| Formula | Space group | measured | Method | Calculated E$_g$ [eV] |
|---|---|---|---|---|
| Bi2Fe2O5(OH)2 | Cc | - | r2SCANh | 3.13 |
| BaS$_3$ (barium trisulfide) | No. 100 | BaS3 (P-421m): band gap 2.51 eV (nanostructure, diffuse reflectance) | HSEsol | 2.28 |
| Mg$_5$Si | No. 11 | - | r2SCAN meta-GGA | 0.00 |
| Ag2IrWO6 | P21/m | - | r2SCAN meta-GGA | 0.33 |